Task: estimate the TPSS result for Sn<sub>2</sub>SSe<sub>3</sub> (Pc, No. 7) (remark: doubtful: it includes the strain energy of another functional's geometry).
Answer: ΔH<sub>f</sub> -0.39 eV/atom

Task: estimate the GGA-PBEsol result for Cu<sub>2</sub>TlSe<sub>2</sub> (I4/mmm, No. 139).
Answer: ΔH<sub>f</sub> -0.23 eV/atom
Measurements on Cu2TlSe2 (I4/mmm) find a formation enthalpy of -118.6 kJ/mol (298 K, EMF of cells with a Cu+ solid electrolyte).

Task: estimate the GGA-PBE result for ZrO<sub>2</sub> (Pca2<sub>1</sub>, No. 29) (remark: doubtful: it includes the strain energy of another functional's geometry).
Answer: ΔH<sub>f</sub> -3.38 eV/atom
Experiment gives ZrO2 (α, monoclinic, P21/c) a formation enthalpy of -263.04 kcal/mol, or -3.8022 eV/atom (single crystal, 298.15 K).

Task: estimate the BLYP result for SrCaTiSnO<sub>6</sub> (Pmmm, No. 47).
Answer: ΔH<sub>f</sub> -2.74 eV/atom

Task: estimate the DFT-LDA result for Na2TaNbO6 (C2) (remark: doubtful: it includes the strain energy of another functional's geometry).
Answer: ΔH<sub>f</sub> -2.88 eV/atom

Task: estimate the GGA-PBE result for TiNbSi<sub>4</sub> (Amm2, No. 38) (remark: doubtful: it includes the strain energy of another functional's geometry).
Answer: ΔH<sub>f</sub> -0.48 eV/atom

Q: What does SevenNet-0 (machine-learned potential) give for MnFePdNi (P4mm, No. 99)?
A: The ΔH<sub>f</sub> is 0.07 eV/atom.

Task: estimate the r2SCAN meta-GGA result for ScInAl<sub>2</sub>O<sub>6</sub> (R3, No. 146) (remark: doubtful: it includes the strain energy of another functional's geometry).
Answer: ΔH<sub>f</sub> -3.00 eV/atom

Task: estimate the GGA-PBE result for Al<sub>5</sub>InN<sub>6</sub> (C2/m, No. 12).
Answer: ΔH<sub>f</sub> -0.84 eV/atom

Q: What does PET-OMAD-S (machine-learned potential) give for PbSe (Cmcm) (remark: doubtful: it includes the strain energy of another functional's geometry)?
A: The ΔH<sub>f</sub> is -0.48 eV/atom.
Experimentally, PbSe (Fm-3m) has a formation enthalpy of -98.5 kJ/mol (298.15 K, mean of electrochemical cell and calorimetry values).

Task: estimate the GGA-PBEsol result for GeFe<sub>2</sub>O<sub>4</sub> (Fd-3m, No. 227).
Answer: ΔH<sub>f</sub> -1.33 eV/atom

Q: What does GGA-PBEsol give for InGa<sub>2</sub>N<sub>3</sub> (Imm2, No. 44) (remark: doubtful: it includes the strain energy of another functional's geometry)?
A: The ΔH<sub>f</sub> is -0.33 eV/atom.